Computed values

With r²SCAN, we obtain for the (001) surface of NbCuGa2 [P4/mmm] (ending in half a plane of Ga over NbCu) an outward displacement of the outermost Ga atoms relative to the slab centre of -0.17 angstrom.
With r²SCAN, we obtain for the (011) face of strontium stannate [Imma] (O-terminated, with Sn beneath, from the bulk band edges) an E_vac − E_VBM of 7.81 eV. Measurements on SrSnO3 (Pnma) find an ionisation energy of 7.923 eV (film, 11 nm, in situ UPS).